When Li₃Ge (space group No. 225) is calculated with r2SCAN, the cell volume per atom is 15.1 Å3/atom. We ran PET-OMat-S (machine-learned potential) on MoRu₂Al (space group No. 225) (fixed NbRu₂Al cell) and found that its bulk elastic modulus is 192 GPa. We ran PBE on BaPbSr₂Hf₄O₁₂ (space group No. 139) and found that its CBM effective mass is 0.80 m₀. We ran rVV10 on PdNi₇Ge₄Si₄ (space group No. 6) ((001)-plane biaxial strain: +2.25%) and found that its calculated band gap is 0.00 eV. We ran PBE on GaAl2Sb3 (space group P3m1) (remark: without LO-TO splitting) and found that its highest optical phonon frequency at Γ is 313 cm^-1. We ran PBEsol on ZnSiN₂ (space group No. 160) (-0.75% [112̄0] uniaxial strain) and found that its E_strained − E_unstrained is 0.504 meV/atom and its σ (uniaxial, tension positive) is -1.960 GPa. We ran rigid-ion Morse (force field) on ordered Ge₀.₅Si₀.₅O₂ (space group No. 14) and found that its cell volume per atom is 8.9 Å3/atom. We ran PBEsol on Ti₂AgIn (space group No. 99) (+2% [100] uniaxial strain) and found that its calculated band gap is 0.00 eV. We ran r2SCAN on ordered Hg₀.₂₅Mg₀.₇₅S₀.₇₅Se₀.₂₅ (space group No. 156) and found that its elastic constant C33 is 93.26 GPa, its elastic constant C44 is 15.82 GPa, its polycrystalline Poisson's ratio ν (Hill average) is 0.354, its longitudinal acoustic velocity (polycrystalline average) is 4.598 km/s, its transverse sound velocity vt of the polycrystalline aggregate is 2.183 km/s and its Debye temperature from elastic constants is 252.5 K. When tetragonal SrHfO₃ (space group No. 140) (+2.25% [100] uniaxial strain) is calculated with PET-OMat-S (machine-learned potential), the E_strained − E_unstrained is 4.598 meV/atom and the σ (uniaxial, tension positive) is 4.687 GPa. When BaK₂S₂ (space group No. 164) (-0.5% [112̄0] uniaxial strain) is calculated with PET-OMAD-S+D3(BJ) (machine-learned potential), the cell volume per atom is 30.1 Å3/atom. When LuAlO₃ (space group No. 155) is calculated with optB88-vdW, the cell volume per atom is 11.3 Å3/atom. When MnFe₂Ni₉ (space group No. 164) (uniaxial [112̄0] strain of +3%, laterally clamped) is calculated with MEAM (force field), the E_strained − E_unstrained is 8.660 meV/atom and the σ (uniaxial, tension positive) is 7.821 GPa. We ran PBEsol on IrPt₃Ni₄Si₈ (space group No. 6) (+1.6% [100] uniaxial strain) and found that its unit cell dimension a is 7.953 angstrom, its b-axis length is 3.454 angstrom, its length of lattice vector c is 7.857 angstrom, its D_calc is 9.557 g/cm3, its mean nearest-neighbor separation is 2.331 angstrom and its minimum distance from Si to its nearest neighbors is 2.250 angstrom. In experiments on unstrained SnSb (Fm-3m), the volume is 28.79 Å³/atom (diffraction). We ran SevenNet-l3i5 (machine-learned potential) on SnSb (space group No. 53) ((001)-plane biaxial strain: -2%) and found that its cell volume per atom is 28.3 Å3/atom. In experiments on BAs (F-43m), the volume is 13.63 Å³/atom (diffraction). When BAs (space group No. 187) is calculated with rev-vdW-DF2, the cell volume per atom is 18.3 Å3/atom. In experiments on unstrained SrAl4 (tetragonal, I4/mmm), c = 11.1 Å. In experiments on unstrained SrAl4 (I4/mmm), the density is 2.948 g/cm³ (X-ray density). We ran PBEsol on SrAl₄ (space group No. 139) ((100)-plane biaxial strain: -0.8%) and found that its length of lattice vector c is 11.11 angstrom, its D_calc is 3.002 g/cm3, its mean nearest-neighbor separation is 2.768 angstrom, its minimum distance from Sr to its nearest neighbors is 3.376 angstrom, its maximum first-shell bond length around strontium is 3.570 angstrom and its strain component in the direction normal to (100) is 0.862 %. We ran PBEsol on Ti2ZrMoC4 (space group C2/m) (+2.25% biaxial strain in the (001) plane) and found that its density of states within about 0.2 eV of the Fermi energy is 0.349 states/eV per atom, its E_strained − E_unstrained is 18.38 meV/atom and its average in-plane normal stress (+ tensile, − compressive) is 12.57 GPa. We ran PBEsol on hcp Tl ((0001)-plane biaxial strain: -0.5%) (remark: doubtful: the k-mesh, or the interpolation on it, may be too coarse) and found that its lowest Γ-point phonon frequency excluding acoustic modes (imaginary reported as negative) is 31.27 cm^-1. When MnWO₄ (space group No. 65) (opposite spins on successive (010) layers) is calculated with PBEsol, the net magnetization is 0.00 Bohr magnetons per atom. When Cs₂LiLuCl₆ (space group No. 166) (+1.2% [112̄0] uniaxial strain) is calculated with HSE06@PBE, the calculated minimum direct energy gap is 6.805 eV. Experiment gives unstrained Co (Fm-3m) a volume of 11.13 Å³/atom (diffraction). When Co (space group Fm-3m) (+0.5% biaxial strain in the (110) plane) is calculated with MEAM (force field), the cell volume per atom is 11.1 Å3/atom. We ran SevenNet-l3i5 (machine-learned potential) on Pb₆SiO₈ (space group No. 186) and found that its cell volume per atom is 20.9 Å3/atom. We ran vdW-DF2 on γ-InSe (space group R3m) and found that its lowest Γ-point phonon frequency excluding acoustic modes (imaginary reported as negative) is 34.21 cm^-1.